| compound | space group | case | functional | remark | result | lab value |
|---|---|---|---|---|---|---|
| Bi2OS2 | Cmc21, orthorhombic | - | DFT (r2SCAN) | - | median photon energy hν for optical transitions 4.100 eV | - |
| Ni3Cu | C2/m | (010) surface, 6.2 Å film | hybrid DFT (HSE06) | doubtful | electron work function 4.21 eV | - |
| Mg3TiNi4 | P4/mmm | - | PET-OMat-S (machine-learned potential) | without LO-TO splitting | highest optical phonon frequency at Γ 296 1/cm | - |
| SrCaAgBi | F-43m, cubic | neutral Bi antisite on the Ca site, 32-atom cell, from the pure elements | PET-OMat-S (machine-learned potential) | - | formation energy 1.83 eV | - |
| Hf2V3Pt | R-3m | Pd substituting for Pt, 1 in 4 | r2SCAN+rVV10 | - | density of states within about 0.4 eV of the Fermi energy 0.812 states/eV per atom | - |
| ordered BeZnTe1.5S0.5 | Cm, monoclinic | - | hybrid DFT (HSE06) | - | m_h* (harmonic average over directions) 0.284 mₑ | - |
| RuIr5 | Cmmm, orthorhombic | neutral Ir vacancy defect (site 1 of 3), 36-atom cell, Ru-rich | DFT (r2SCAN) | doubtful | formation energy 2.56 eV | - |
| Pb4SnS5 (100) surface | I4/m, tetragonal | 4.6 Å film | HISS+SOC | - | computed electronic band gap 0.84 eV | bulk Pb0.8Sn0.2S (alloy, Pnma): band gap 1.22 eV (295 K, diffuse reflectance) |
| A15 Nb3Rh | - | Sb substituting for Rh, 1 in 8 | TM | doubtful: it includes the strain energy of another functional's geometry | ΔE_sub -0.06 eV | - |
| Hf2VC3 (110) surface | I4/mmm, tetragonal | 9.0 Å film | HSE12s+SOC | - | computed electronic band gap 0.00 eV | - |
| Sr2Cu (010) surface | Pnma, orthorhombic | 6.4 Å film | r2SCAN+SOC | - | electron work function 2.72 eV | - |
| Mg14YMn | P-6m2, hexagonal | neutral Mn antisite on the Mg site (next to 12 Mg), 32-atom cell, from the pure elements | MACE-MPA-0 (machine-learned potential) | - | formation energy 0.74 eV | - |
| KH3Cu2Se2O10 | C2/m, monoclinic | neutral Cu vacancy defect, 36-atom cell | hybrid DFT (HSE06) | doubtful | computed widest band gap in the vicinity of the Fermi level 2.058 eV | - |
| KFeMo2O8 | P-3m1 | - | DFT-PBEsol | - | largest single-site spin moment (m_max) 3.883 μB | - |
| CoPtZn2 | Fm-3m, cubic | - | DFT (r2SCAN) | - | E_form -0.24 eV per atom | - |
| NbSe2IBr | P-1 | sheet, 1 layer | r2SCAN+D3(BJ) | - | E_form -0.84 eV per atom | - |
| ordered ScSe0.5S0.5 (11-20) surface | R3m, rhombohedral | 10.9 Å film | r2SCAN+rVV10 | - | computed electronic band gap 0.00 eV | - |
| Ti2Rh | I4/mmm, tetragonal | Au substituting for Ti, 1 in 18 | DFT (r2SCAN) | - | density of states within about 0.4 eV of the Fermi energy 0.704 states/eV per atom | - |
| Ca2Y4Ag3 | Amm2, orthorhombic | - | DFT (LDA) | doubtful: it includes the strain energy of another functional's geometry | E_form -0.12 eV per atom | - |
| Zr4FeAg | - | (110) film, about 9 Å thick, with Ta for the outermost Zr | hybrid DFT (HSE06) | doubtful: this k-mesh is coarse for a metal | electron work function 3.81 eV | - |
| PbO (plumbous oxide) | P63mc, hexagonal | - | vdW-DF-cx | - | electron band mass 0.54 mₑ | - |
| C16 Al2Cu | - | - | DFT (LDA) | - | density of states within about 0.4 eV of the Fermi energy 0.335 states/eV per atom | - |
| Ti2Al5 | I4/mmm | neutral Al interstitial, 35-atom cell, Ti-rich | OFR2 | doubtful: it includes the strain energy of another functional's geometry | formation energy 3.14 eV | - |
| Hf2CuZn6 | P-3m1 | (0001) surface, 11.1 Å film | hybrid DFT (HSE06) | - | electron work function 4.43 eV | - |